DFT results

| compound | symmetry | system | functional | result | measured |
|---|---|---|---|---|---|
| barium zinc tungstate | Fm-3m | - | AM05 | volume 13.3 Å³/atom | volume 13.37 Å³/atom (diffraction) |
| GeAs4STe6 | P-3m1 | +1% (0001) biaxial strain | HSE | calculated band gap 0.49 eV | - |
| CrTiF6 | R-3 | - | GGA-PBEsol | formation energy -2.99 eV/atom | - |
| CsKTeSe | P3m1 | - | HSE | calculated band gap 1.55 eV | - |
| MgZn2Cl6 | C2/m | -2.25% (001) biaxial strain | HSE | calculated smallest direct gap 6.095 eV; hole mass (harmonic mean over directions) 1.003 m_e | - |
| Sr3HfSnO7 | I4mm | - | MS-PBEl | electron effective mass 0.45 m_e | - |
| La2Ni2O5 | C2/c | at 2 GPa | GGA-PBEsol | magnetic moment 0.13 μB/atom | - |
| CdSnSTe | P2_1/m | keeping the PbSnSTe lattice | GGA-PBEsol | mean distance to the nearest neighbour 2.873 Å; mean distance from the Cd site to its 6 nearest neighbours 2.967 Å | - |